[PBEsol] hexagonal C3 Si2 Ti1 (space group No. 186): Debye temperature (elastic) = 738.4 K
[LDA] rock-salt SnS: Debye temperature (elastic) = 304.9 K; vs lab value: SnS (Pnma): Debye temperature = 190 K (effective lattice temperature seen by Sn, high-temperature region, 119Sn Mössbauer recoil-free fraction)
[r²SCAN] hexagonal As3 Ga2 In1 (space group No. 186): Debye temperature (elastic) = 303.5 K
[PBE] orthorhombic As1 Br1 Ca1 Mg1 (space group No. 25): Debye temperature (elastic) = 157.0 K
[PBEsol] monoclinic ordered KO3I0.5Br0.5 (space group No. 8): Debye temperature (elastic) = 264.0 K
[EAM (force field)] TaW (space group Pm-3m): Debye temperature (elastic) = 311.0 K
[PBE] trigonal Al1 As1 B2 P2 (space group No. 156): Debye temperature (elastic) = 668.1 K
[r²SCAN+rVV10] rhombohedral Ag1 Cu3 O2 (space group No. 166): Debye temperature (elastic) = 165.2 K
[r²SCAN] marcasite-type RuSb2: Debye temperature (elastic) = 373.9 K; vs lab value: Debye temperature = 359 K (single crystal, calorimetric, specific heat)
[PET-OMat-S (machine-learned potential)] monoclinic Al1 As5 Ga5 Sb1 (space group No. 6): Debye temperature (elastic) = 307.2 K
[PBE] TaVW2 (space group P2/m): Debye temperature (elastic) = 291.7 K
[EAM (force field)] 4H hexagonal Ag, started as P63/mmc: Debye temperature (elastic) = 242.6 K; vs lab value: Ag (phase not stated): Debye temperature = 230 K (1 to 10 K, calorimetric, low-temperature limit)
[PBEsol] tetragonal Al2 Co1 Ru1 (space group No. 123): Debye temperature (elastic) = 579.0 K
[r²SCAN] tetragonal ordered Ge0.125Si0.875 (space group No. 121): Debye temperature (elastic) = 599.9 K
[PBEsol] D022 TaAl3 (space group No. 139): Debye temperature (elastic) = 520.9 K
[PBEsol] AlGa2P3 (space group I-4m2): Debye temperature (elastic) = 458.0 K
[PBE] trigonal ordered Ga0.5Al0.5As (space group No. 156): Debye temperature (elastic) = 346.6 K
[PBE] rhombohedral ordered ScIn0.5Al0.5O3 (space group No. 146): Debye temperature (elastic) = 597.8 K
[LDA] face-centered cubic Co: Debye temperature (elastic) = 548.6 K; vs lab value: Debye temperature = 410 K (cubic)
[PET-OMat-S (machine-learned potential)] orthorhombic Al5 As1 N1 P3 (space group No. 44): Debye temperature (elastic) = 521.1 K
[PBE] Hf2Zn (space group I4/mmm): Debye temperature (elastic) = 267.1 K
[PBE] rhombohedral Al1 In1 S3 (space group No. 155): Debye temperature (elastic) = 358.7 K
[LDA] Si-XII (remark: doubtful): Debye temperature (elastic) = 609.6 K; vs lab value: Si (diamond, Fd-3m): Debye temperature = 645 K (300 K)
[GFN1-xTB (tight binding)] Ga2Al4PAs5 (space group Cm): Debye temperature (elastic) = 324.9 K